Calculated properties

VGeSi (space group P4/nmm) by WC → density of states within about 0.2 eV of the Fermi level 0.416 states/eV per atom
zinc blende Sn₀.₅Ge₀.₅ by revPBE → density of states within about 0.2 eV of the Fermi level 0.027 states/eV per atom
Au-Pd-In compound AuPd₂In (space group P3m1) by rVV10 → formation energy -0.1 eV/atom
TiNb2C3 (space group P-3m1) by DFT (r2SCAN) → volume 11 Å³/atom
lithium magnesium zinc arsenide (Li₄MgZn₃As₄) (space group P-43m) by DFT (PBEsol) → hole mass (harmonic mean over directions) 0.151 m_e, shear modulus (Hill average) 41.55 GPa, Young's modulus (Hill average) 100.3 GPa, highest zone-centre vibration of the computed cell 393.7 cm⁻¹, energy of mixing from LiZnAs and LiMgAs in the F-43m structure 13.08 meV/atom, Poisson's ratio (Hill average) 0.207
TiSiC₂ (space group P-4m2) by DFT (PBEsol) (remark: without LO-TO splitting) → highest zone-center phonon frequency 810 cm-1
rock salt AgCl, started as P21/m by WC (remark: doubtful: it includes the strain energy of another functional's geometry) → energy relative to the rocksalt structure 0.11 meV/atom
BP (space group P-6m2) by LDA (VWN) (remark: doubtful) → hole mass (harmonic mean over directions) 0.301 m_e
hexagonal La₂O₂S, +2.4% biaxial strain in the (0001) plane, other dimensions held by LAK → mean electron effective mass 1.02 m_e
rock salt ZrN (space group Fm-3m), at 8 GPa by DFT (r2SCAN) → phonon-limited resistivity at 300 K 13 μΩ cm; vs observed: ZrN (cubic (A1), Fm-3m) at ambient pressure: resistivity 13.6 μΩ cm
rock-salt BaS (space group Fm-3m) by hybrid DFT (HSE06) → calculated band gap 3.1 eV; vs observed: band gap 3.81 eV (NaCl type, single crystal, 2 K, indirect, X conduction band to Gamma valence band)
potassium tin arsenide (KSnAs) (space group P6₃mc) by HSE06@PBE → calculated band gap 0.8 eV; vs observed: optical gap 0.65 eV (from a Tauc plot for an indirect gap, at an unstated temperature, by diffuse reflectance)
VTi₂CN₂ (space group I4mm) by SevenNet-l3i5 (machine-learned potential) → elastic constant C44 116.7 GPa, Poisson's ratio (Hill average) 0.270, longitudinal speed of sound in a polycrystal 9.131 km/s, transverse speed of sound in a polycrystal 5.128 km/s, elastic Debye temperature 801.6 K
rock-salt CsF (space group Fm-3m) by DFT (PBE) → Poisson's ratio (Hill average) 0.302, longitudinal speed of sound in a polycrystal 2.757 km/s, transverse speed of sound in a polycrystal 1.467 km/s, elastic Debye temperature 159.8 K; vs observed: Poisson's ratio 0.323 (NaCl structure, polycrystal, 298 K, Voigt-Reuss-Hill average of single-crystal constants, from single-crystal elastic constants), Debye temperature 245 K (from measurements near half the Debye temperature)
MgZnO2 (space group P4/mmm) by AM05 → calculated smallest direct gap 2.805 eV; vs observed: MgZnO2 (alloy, P63mc): band gap 4.5 eV (film)
LiCu2Zn (space group Fm-3m) by PET-OMAD-S (machine-learned potential) → shear modulus (Hill average) 22.86 GPa, Young's modulus (Hill average) 63.35 GPa, elastic constant C11 94.03 GPa, elastic constant C12 91.56 GPa, elastic constant C44 70.35 GPa, Poisson's ratio (Hill average) 0.386
dolomite MgCaC₂O₆ (space group R-3), at 6 GPa by DFT (PBE) → calculated smallest direct gap 5.472 eV
thallium bismuth selenide (TlBiSe₂) (space group C2/m) by PET-OMAD-S (machine-learned potential) → volume 29 Å³/atom
rock salt BaTe (space group Fm-3m), +2% biaxial strain in the (001) plane, other dimensions held by WC (remark: doubtful) → mean electron effective mass 0.36 m_e
cesium tin phosphide (CsSnP) (space group P4/nmm) by DFT (r2SCAN) → formation energy -0.1 eV/atom
barium silver sulfide (BaAg₂S₂) (space group I4/mmm) by PET-OMat-S (machine-learned potential) → volume 23 Å³/atom; vs observed: BaAg2S2 (P-3m1): volume 23.97 Å³/atom (diffraction)
ordered Hg₀.₅Mg₀.₅S (space group P3m1) by DFT (PBEsol) → elastic Debye temperature 207.8 K
copper zinc oxide (CuZn₂O₃) (space group I4/mmm) by DFT (LDA) (remark: doubtful) → density of states within about 0.2 eV of the Fermi level 0.478 states/eV per atom
hafnium tungsten carbide (HfWC) (space group P3m1) by DFT (PBE) → density of states within about 0.2 eV of the Fermi level 0.329 states/eV per atom, mean Fermi velocity 2.206 10⁵ m/s
LiO3Br (space group R3m) by DFT (PBEsol) → static dielectric constant 5
ordered Sc₀.₅In₀.₅N (space group R-3m) by DFT (LDA) → elastic constant C13 113.2 GPa, elastic constant C33 378.5 GPa, elastic constant C44 91.03 GPa, Poisson's ratio (Hill average) 0.266, longitudinal speed of sound in a polycrystal 7.362 km/s, transverse speed of sound in a polycrystal 4.155 km/s
lithium zinc nitride (LiZnN) (space group F-43m) by MACE-MPA-0 (machine-learned potential) → volume 10 Å³/atom; vs observed: volume 9.67 Å³/atom (diffraction)
half-Heusler HfPtGe (space group F-43m), +2% biaxial strain in the (110) plane by DFT (LDA) → volume 19 Å³/atom
ε-Ti₂N (space group P4₂/mnm), +1.2% biaxial strain in the (001) plane by DFT (PBEsol) → resistivity times mean free path, ρλ (along c) 7.724 10⁻¹⁶ Ω m², energy relative to the unstrained cell 5.000 meV/atom, mean in-plane stress, positive in tension 5.454 GPa
aluminum hafnium carbide (AlHfC₂) (space group P-6m2) by DFT (r2SCAN) (remark: doubtful) → electron-phonon coupling constant λ 0.802
β-brass (CuZn) (space group Pm-3m) by PBE+D3(BJ) → density of states within about 0.2 eV of the Fermi level 0.245 states/eV per atom, mean Fermi velocity 13.57 10⁵ m/s
rock salt NaCl, +1.6% uniaxial strain along [110], other dimensions held by DFT (LDA) → calculated band gap 4.7 eV; vs observed: unstrained NaCl (NaCl structure, Fm-3m): band gap 8.6 eV